Q: What does hybrid DFT (HSE06) give for ZrIr<sub>2</sub>In intermetallic (P4/mmm, no. 123)?
A: The average DOS within approximately ±0.2 eV of the Fermi level is 0.261 states/eV per atom, the Voigt–Reuss–Hill shear modulus is 92.96 GPa, the VRH Young's modulus is 243.7 GPa, the C<sub>11</sub> is 303.7 GPa, the C<sub>12</sub> is 160.9 GPa and the C<sub>13</sub> is 162.4 GPa.

Q: What does hybrid DFT (HSE06) give for Ba<sub>2</sub>N<sub>2</sub>F (C2/c, no. 15) (remark: doubtful: a missing or small moment may come from starting with too little spin, or none)?
A: The calculated bandgap is 0.00 eV.

Task: estimate the DFT (PBEsol) result for B2AlP2As (I-4m2).
Answer: formation enthalpy -0.17 eV atom⁻¹

Q: What does DFT (r2SCAN) give for ordered ThNI<sub>0.75</sub>Br<sub>0.25</sub> (I4mm, no. 107) (remark: without LO-TO splitting)?
A: The highest-frequency Γ mode without LO–TO splitting is 665 1/cm.

Task: estimate the r²SCAN+rVV10 result for Au<sub>2</sub>Cd<sub>3</sub> intermetallic (R-3m, no. 166).
Answer: average DOS within approximately ±0.2 eV of the Fermi level 0.286 states/eV per atom

Q: What does DFT (PBEsol) give for HfSi3C4 (R3m)?
A: The harmonic average of the effective mass of holes over crystal directions is 0.679 m_e.

Q: What does r²SCAN+SOC give for MnCu<sub>2</sub>Ga intermetallic (Fm-3m, no. 225)?
A: The average DOS within approximately ±0.2 eV of the Fermi level is 0.302 states/eV per atom, the largest on-site spin moment is 3.880 Bohr magnetons and the largest magnitude of the atomic orbital moment μ<sub>L</sub> is 0.004 Bohr magnetons.

Q: What does hybrid DFT (HSE06) give for Ti3PtZn2 (P-3m1)?
A: The calculated bandgap is 0.00 eV.

Task: estimate the DFT (r2SCAN) result for Ca<sub>3</sub>MgN (calcium magnesium nitride) (Pm-3m, no. 221) (on the lattice of Sr3MgN).
Answer: average DOS within approximately ±0.2 eV of the Fermi level 0.643 states/eV per atom, direction-averaged Drude plasma frequency 3.252 eV and orientation-averaged ρλ product 21.29 10⁻¹⁶ Ω m²

Q: What does DFT (r2SCAN) give for ScAuGe (F-43m) (+1.6% uniaxial strain along [111])?
A: The lattice constant a is 6.255 Å, the D<sub>calc</sub> is 8.539 g cm⁻³, the average nearest-neighbor distance is 2.700 Å, the shortest Sc–X distance (X in the first shell) is 2.705 Å, the longest Sc bond length in the first coordination shell is 2.719 Å and the average strain perpendicular to the loading direction is -0.409 %.

Q: What does DFT (PBEsol) give for Sc<sub>2</sub>O<sub>2</sub>S (scandium oxysulfide) (Immm, no. 71)?
A: The static dielectric constant ε<sub>0</sub> is 15.5.

Task: estimate the DFT (r2SCAN) result for Cd<sub>7</sub>S<sub>2</sub>Te<sub>5</sub> (R3m, no. 160).
Answer: volume 32.3 Å³ per atom

Q: What does DFT (r2SCAN) give for NiAu3 (P63/mmc)?
A: The formation enthalpy is 0.11 eV atom⁻¹.

Task: estimate the DFT (LDA) result for YLiSSe (R3m, no. 160).
Answer: volume 20.2 Å³ per atom

Task: estimate the DFT (LDA) result for AgGaTe2 (P-4m2).
Answer: volume 29.1 Å³ per atom
Experimentally, AgGaTe2 (I-42d) has a volume of 29.51 Å³/atom (diffraction).

Task: estimate the hybrid DFT (HSE06) result for YCuAu<sub>2</sub> intermetallic (I4/mmm, no. 139).
Answer: volume 19.3 Å³ per atom

Q: What does PET-OMAD-S (machine-learned potential) give for Hf<sub>2</sub>PdCu<sub>3</sub> intermetallic (P4mm, no. 99)?
A: The lowest zone-center optical phonon frequency (negative if imaginary) is 73.76 1/cm.

Task: estimate the SevenNet-0+D3(BJ) (machine-learned potential) result for zircon lutetium orthovanadate (+2.4% biaxial strain in the (001) plane).
Answer: volume 13.3 Å³ per atom
Experimentally, unstrained LuVO4 (I41/amd) has a volume of 12.80 Å³/atom (298 K, diffraction).

Task: estimate the vdW-DF-cx result for V3MoW (Cmcm).
Answer: calculated bandgap 0.00 eV

Task: estimate the HSE06+D3(BJ) result for BiSb<sub>3</sub>Te<sub>4</sub>I<sub>4</sub> (P3m1, no. 156).
Answer: bulk modulus B 28 GPa

Task: estimate the BEEF-vdW result for Ta<sub>2</sub>ZnAl intermetallic (Amm2, no. 38).
Answer: volume 16.6 Å³ per atom

Task: estimate the r²SCAN+rVV10 result for CaHfNi<sub>2</sub> intermetallic (P4/mmm, no. 123).
Answer: volume 17.6 Å³ per atom

Task: estimate the rev-vdW-DF2 result for BiSeCl (bismuth selenochloride) (P6<sub>3</sub>mc, no. 186) (on the lattice of BiTeCl).
Answer: average nearest-neighbor distance 2.922 Å and mean distance d<sub>avg</sub> of the 3 nearest atoms from the Se site 2.893 Å

Q: What does PET-OMAD-S (machine-learned potential) give for Zr<sub>3</sub>BC<sub>3</sub> (P4/mmm, no. 123)?
A: The C<sub>44</sub> is 71.67 GPa, the Voigt-Reuss-Hill Poisson ratio ν<sub>VRH</sub> is 0.242, the longitudinal wave velocity of the polycrystalline aggregate is 7.457 km/s, the S-wave velocity of the polycrystalline material is 4.348 km/s and the elastic-constant Debye temperature T<sub>D</sub> is 626.8 K.

Task: estimate the rVV10 result for α-PbO (P4/nmm) (+0.8% uniaxial strain along [100]).
Answer: calculated bandgap 1.19 eV
Experimentally, unstrained PbO (α-PbO litharge, tetragonal, P4/nmm) has a band gap of 1.92 eV.

Q: What does DFT (r2SCAN) give for Hg<sub>2</sub>AgInSe<sub>4</sub> (mercury silver indium selenide) (I-42m, no. 121)?
A: The volume is 28.8 Å³ per atom.

Task: estimate the DFT (r2SCAN) result for ordered Ga<sub>0.625</sub>Al<sub>0.375</sub>N (R3m, no. 160) (remark: without LO-TO splitting).
Answer: highest-frequency Γ mode without LO–TO splitting 837 1/cm

Task: estimate the DFT (r2SCAN) result for InAl<sub>5</sub>P<sub>6</sub> (indium aluminum phosphide) (C222, no. 21).
Answer: harmonic average of the effective mass of holes over crystal directions 0.428 m_e

Task: estimate the DFT (r2SCAN) result for HfTiNiW3 (R3m).
Answer: formation enthalpy -0.01 eV atom⁻¹

Q: What does MACE-MPA-0 (machine-learned potential) give for BaLaPt<sub>2</sub>Zn<sub>2</sub> intermetallic (P-3m1, no. 164)?
A: The formation enthalpy is -0.80 eV atom⁻¹.

Q: What does DFT (PBEsol) give for BaAl<sub>2</sub>Si<sub>2</sub>O<sub>8</sub> (barium aluminosilicate) (P-3, no. 147)?
A: The lowest zone-center optical phonon frequency (negative if imaginary) is 82.92 1/cm.

Q: What does optB86b-vdW give for TiMoN (titanium molybdenum nitride) (P4/nmm, no. 129)?
A: The volume is 11.8 Å³ per atom.